Simulation summary

r2SCAN+rVV10 gives WMoP2Br2 in P-6m2 (4 GPa) a D(E) averaged from about 0.2 eV below to about 0.2 eV above EF of 0.822 states/eV per atom.
PBEsol predicts that a 2D form of LuLaTe6 (+0.75% in-plane biaxial strain) (remark: doubtful) has a D(E) averaged from about 0.2 eV below to about 0.2 eV above EF of 0.283 states/eV per atom.
PBEsol gives TaPtSe4 in P2/m a D(E) averaged from about 0.2 eV below to about 0.2 eV above EF of 0.562 states/eV per atom.
PBEsol gives Si4C3Ge in Cm a D(E) averaged from about 0.2 eV below to about 0.2 eV above EF of 0.111 states/eV per atom.
rev-vdW-DF2 predicts that delta-niobium nitride (in the HfN lattice) has a D(E) averaged from about 0.2 eV below to about 0.2 eV above EF of 0.554 states/eV per atom.
PBEsol predicts that TiMoCo2 in Cmmm has a D(E) averaged from about 0.2 eV below to about 0.2 eV above EF of 1.041 states/eV per atom and a Fermi velocity averaged over the Fermi surface of 3.398 10⁵ m/s.
PBEsol gives gamma-Nb4N3 in I4/mmm (+3% biaxial strain in the (100) plane, other dimensions held) a D(E) averaged from about 0.2 eV below to about 0.2 eV above EF of 0.436 states/eV per atom, a strain energy Es of 46.04 meV atom⁻¹ and an average of the two in-plane principal stresses (tension taken as positive) of 19.51 GPa.
PW91 gives NaSr2OsS6 in Fm-3m a D(E) averaged from about 0.2 eV below to about 0.2 eV above EF of 0.892 states/eV per atom.
GFN1-xTB (tight binding) gives TaSi3C2Ge2 in P3m1 a D(E) averaged from about 0.2 eV below to about 0.2 eV above EF of 0.524 states/eV per atom.
rev-vdW-DF2 predicts that Ge2VSbTe5 in P3m1 (-1.5% biaxial strain in the (0001) plane) has a D(E) averaged from about 0.2 eV below to about 0.2 eV above EF of 0.456 states/eV per atom, a spin polarization near EF of 91.56 %, a highest spin magnetic moment among all atomic sites of 2.089 μB, a strain energy Es of 3.411 meV atom⁻¹ and an average of the two in-plane principal stresses (tension taken as positive) of -1.264 GPa.
MS2 predicts that Hf2Ni2Sn in P4/mbm (+1.5% [100] uniaxial strain) has a D(E) averaged from about 0.2 eV below to about 0.2 eV above EF of 0.430 states/eV per atom.
LDA predicts that Sc2YN3 in P-3m1 (on the lattice of Sc2InN3) has a D(E) averaged from about 0.2 eV below to about 0.2 eV above EF of 0.040 states/eV per atom.
PBE gives TiW in Cmmm (+1% biaxial strain parallel to (010)) a D(E) averaged from about 0.2 eV below to about 0.2 eV above EF of 1.444 states/eV per atom, a Fermi velocity averaged over the Fermi surface of 3.918 10⁵ m/s, a strain energy Es of 2.487 meV atom⁻¹ and an average of the two in-plane principal stresses (tension taken as positive) of 2.508 GPa.
PBEsol gives FeB-type HfSi in Pnma (+1% biaxial strain in the (001) plane) a D(E) averaged from about 0.2 eV below to about 0.2 eV above EF of 0.222 states/eV per atom, a strain energy Es of 3.228 meV atom⁻¹ and an average of the two in-plane principal stresses (tension taken as positive) of 3.209 GPa.
PBE predicts that Ni2InSn in Fm-3m has a D(E) averaged from about 0.2 eV below to about 0.2 eV above EF of 0.338 states/eV per atom and a Fermi velocity averaged over the Fermi surface of 7.765 10⁵ m/s.
PBE gives La2MnAlO6 in P4/mmm (remark: doubtful) a D(E) averaged from about 0.2 eV below to about 0.2 eV above EF of 0.152 states/eV per atom and a spin polarization near EF of -20.51 %.
LDA gives TaRe2 in I4/mmm a D(E) averaged from about 0.2 eV below to about 0.2 eV above EF of 0.674 states/eV per atom and a Fermi velocity averaged over the Fermi surface of 6.556 10⁵ m/s.
Experimentally, unstrained FeB (Pnma) has an ordered moment of 1.1 μB (for Fe, 4 K, magnetisation). PBE gives beta-FeB in Pnma (+2.4% biaxial strain in the (100) plane, other dimensions held) a D(E) averaged from about 0.2 eV below to about 0.2 eV above EF of 0.877 states/eV per atom, a spin polarization near EF of -64.90 %, a highest spin magnetic moment among all atomic sites of 1.283 μB and an average of the two in-plane principal stresses (tension taken as positive) of 14.40 GPa.
LDA gives MnCoS2 in R-3m (+2% [0001] uniaxial strain) a D(E) averaged from about 0.2 eV below to about 0.2 eV above EF of 0.797 states/eV per atom, a Fermi velocity averaged over the Fermi surface of 2.831 10⁵ m/s, a spin polarization near EF of -47.03 % and a highest spin magnetic moment among all atomic sites of 3.671 μB.
PBE+D3(BJ) gives NbH5 in I4/m a D(E) averaged from about 0.2 eV below to about 0.2 eV above EF of 0.300 states/eV per atom.
PBEsol gives a 2D form of MoReS2Te2 (uniaxial strain of +2.4% parallel to the shortest primitive vector) a D(E) averaged from about 0.2 eV below to about 0.2 eV above EF of 0.578 states/eV per atom, a strain energy Es of 4.956 meV atom⁻¹ and a uniaxial stress (tension positive) of 1.890 N/m.
LDA predicts that Ge2SiC in P3m1 (-1.5% biaxial strain parallel to (0001)) (remark: doubtful) has a D(E) averaged from about 0.2 eV below to about 0.2 eV above EF of 0.196 states/eV per atom.
WC gives cubic perovskite BaMoO3 in Pm-3m a D(E) averaged from about 0.2 eV below to about 0.2 eV above EF of 0.368 states/eV per atom.
PBE predicts that FeCoC2 in Pmc2_1 (in the FeCoB2 lattice) has a D(E) averaged from about 0.2 eV below to about 0.2 eV above EF of 0.548 states/eV per atom and a spin polarization near EF of 35.54 %.
PBE gives a 2D form of NbOSe a D(E) averaged from about 0.2 eV below to about 0.2 eV above EF of 1.215 states/eV per atom.
PBE+D4 predicts that HgIn in R-3m (-0.75% biaxial strain parallel to (0001)) has a D(E) averaged from about 0.2 eV below to about 0.2 eV above EF of 0.439 states/eV per atom and a Fermi velocity averaged over the Fermi surface of 12.08 10⁵ m/s.
PBE gives orthorhombic Cu2GeSe3 in Imm2 (-1.5% biaxial strain in the (001) plane, other dimensions held) a D(E) averaged from about 0.2 eV below to about 0.2 eV above EF of 0.158 states/eV per atom, a strain energy Es of 4.453 meV atom⁻¹ and an average of the two in-plane principal stresses (tension taken as positive) of -2.115 GPa.
PBE predicts that B2 lithium auride has a D(E) averaged from about 0.2 eV below to about 0.2 eV above EF of 0.237 states/eV per atom and a Fermi velocity averaged over the Fermi surface of 9.048 10⁵ m/s.
PBE predicts that TaSiC2 in P3m1 has a D(E) averaged from about 0.2 eV below to about 0.2 eV above EF of 0.203 states/eV per atom.
PBE gives Ni3Sn4 in C2/m (3 GPa) a D(E) averaged from about 0.2 eV below to about 0.2 eV above EF of 0.419 states/eV per atom.
PBEsol gives Sc2CrN2O2 in P-6m2 a D(E) averaged from about 0.2 eV below to about 0.2 eV above EF of 0.158 states/eV per atom, a spin polarization near EF of -22.14 % and a highest spin magnetic moment among all atomic sites of 1.381 μB.
PBEsol gives TiMoN2 in Pmm2 (+1% biaxial strain parallel to (100)) (remark: doubtful) a D(E) averaged from about 0.2 eV below to about 0.2 eV above EF of 0.090 states/eV per atom.